DFT results

According to hybrid DFT (HSE06), Sr$_{3}$Zn$_{3}$BiAs$_{2}$H$_{3}$ (R3) has a cell volume per atom of 20.1 Å^3/atom.
According to DFT (LDA), Al$_{2}$ZrN$_{2}$ (R-3m) has a DOS within ~0.2 eV of E$_{F}$ of 0.213 states/eV per atom.
At the hybrid DFT (HSE06) level, BaAu2SiTe3Se (Cm) shows a calculated band gap E$_{g}$ of 0.88 eV.
At the DFT-PBEsol level, Cs$_{2}$KAlH$_{6}$ (Fm-3m) shows an average electron effective mass of 0.37 m_0.
At the DFT-PBEsol level, Mg$_{2}$Y (Fd-3m) shows a lattice constant a of 8.471 Å, a crystal density of 3.005 g/cm3 and a mean nearest-neighbour distance of 3.167 Å.
At the DFT-PBEsol level, Zr2AlC (P63/mmc) (on the lattice of Ti2AlC) shows a calculated band gap E$_{g}$ of 0.00 eV.
At the r2SCAN+rVV10 level, TaSnS$_{2}$Se$_{2}$ (C2/m) shows a lattice constant a of 6.205 Å, a lattice parameter b of 3.581 Å, a lattice constant c of 12.17 Å, a crystal density of 6.407 g/cm3, a mean nearest-neighbour distance of 2.580 Å and a mean Ta–neighbor distance (6 nearest neighbors) of 2.609 Å.
At the SOGGA level, MgCu$_{2}$Ga (P4/mmm) shows a minimum optical phonon frequency ω$_{min}$ at the Γ point (imaginary modes negative) of 94.16 cm^-1.
At the HSE06+D3 level, H (P63/mmc) (at 4 GPa) (remark: doubtful: two programs disagree under rVV10) shows a calculated direct band gap of 8.921 eV. Experiment gives H2 (solid, P63/mmc) at ambient pressure a band gap of 15.0 eV (solid molecular hydrogen).
According to DFT-PBEsol, TiNb$_{2}$Ga (P4/mmm) has a calculated band gap E$_{g}$ of 0.00 eV.
At the DFT (r2SCAN) level, Sr$_{2}$ZnTe$_{2}$F$_{2}$ (P-4m2) shows an average electron effective mass of 0.26 m_0.
According to DFT-PBEsol, AgSnSb (F-43m) has a Hill shear modulus of 14.40 GPa, a VRH Young's modulus of 40.36 GPa, an elastic stiffness constant C$_{11}$ of 99.44 GPa, an elastic stiffness constant C$_{12}$ of 52.15 GPa, an elastic stiffness constant C$_{44}$ of 10.22 GPa and a Poisson's ratio ν$_{H}$ in the Hill approximation of 0.401.
At the DFT (r2SCAN) level, IrAg$_{5}$ (Cmmm) (remark: without LO-TO splitting) shows a highest optical phonon frequency at Γ of 179 cm^-1.
At the DFT-PBEsol level, YZr3 (P-6m2) shows an intrinsic resistivity at 300 K of 73.7 micro-ohm cm.
At the DFT-PBEsol level, TiCuSi$_{2}$ (P4/nmm) shows an elastic stiffness constant C$_{33}$ of 219.4 GPa, an elastic stiffness constant C$_{44}$ of 121.2 GPa, a Poisson's ratio ν$_{H}$ in the Hill approximation of 0.223, a longitudinal sound velocity v$_{l}$ (polycrystalline) of 7.310 km s⁻¹, a polycrystalline shear wave velocity of 4.363 km s⁻¹ and a θ$_{D}$ from elastic constants of 606.0 K.
According to BLYP, Sc6Ga2O (Fm-3m) (remark: doubtful: the average over energy may be far from the value at the Fermi level itself, and can even change the other way) has a DOS within ~0.2 eV of E$_{F}$ of 1.074 states/eV per atom.
According to hybrid DFT (HSE06), InAl$_{3}$P$_{2}$As$_{2}$ (Cmm2) has a cell volume per atom of 22.9 Å^3/atom.
According to DFT (r2SCAN), MgHfIr$_{2}$ (Fm-3m) has a DOS within ~0.2 eV of E$_{F}$ of 0.065 states/eV per atom.
According to optPBE-vdW, scheelite-type BaWO$_{4}$ (I4$_{1}$/a) (at 1.5 GPa) has a cell volume per atom of 16.9 Å^3/atom.
According to DFT (LDA), cubic diamond (C) (+2.4% uniaxial strain along [111]) has a cell volume per atom of 5.7 Å^3/atom. When unstrained C (Fd-3m) is measured, the volume is 5.67 Å³/atom (323 K, diffraction).
According to DFT (r2SCAN), ZnCd$_{2}$Se$_{3}$ (P3m1) (-3% uniaxial strain along [0001]) has a cell volume per atom of 26.4 Å^3/atom.
According to DFT (r2SCAN), ordered SrS$_{0.5}$Se$_{0.5}$ (R-3m) has a calculated direct band gap of 3.228 eV.
At the WC level, BeInAlSe$_{4}$ (I-4) (remark: doubtful: it includes the strain energy of another functional's geometry) shows a formation enthalpy of -0.70 eV atom⁻¹.
At the DFT-PBEsol level, Tl$_{2}$CdZnF$_{6}$ (P4/mmm) (at 4 GPa) shows a cell volume per atom of 14.8 Å^3/atom.
According to DFT (r2SCAN), ordered Al$_{0.75}$Ga$_{0.25}$O (P1) has a formation enthalpy of -2.40 eV atom⁻¹.
According to r2SCAN+SOC, Cs3La3S3Te2Se (Cm) has a cell volume per atom of 36.9 Å^3/atom.
According to r2SCAN+D3(BJ), Ti$_{2}$V$_{3}$C$_{4}$ (C2/m) (at 4 GPa) has a DOS within ~0.2 eV of E$_{F}$ of 0.398 states/eV per atom.
According to MS1, Ta$_{7}$Cr (Cmmm) has a cell volume per atom of 16.9 Å^3/atom.
According to DFT-PBEsol, VRhCo$_{4}$ (F-43m) (remark: doubtful; without LO-TO splitting) has a highest optical phonon frequency at Γ of 425 cm^-1.
According to DFT (r2SCAN), Sc$_{3}$Pd$_{2}$Ni (P4/mmm) (-3% uniaxial strain along [110]) (remark: without LO-TO splitting) has a highest optical phonon frequency at Γ of 243 cm^-1.
According to hybrid DFT (HSE06), ordered Mg$_{0.5}$Zn$_{0.5}$Te (P-4m2) (4 + 4 superlattice) has a calculated band gap E$_{g}$ of 2.49 eV.
At the hybrid DFT (HSE06) level, NbB$_{2}$ (Pmmn) (on the lattice of WB2) shows a calculated band gap E$_{g}$ of 0.00 eV. Experiment gives unstrained NbB2 (AlB2 type, P6/mmm) a band gap of 0 eV (a metal, no gap).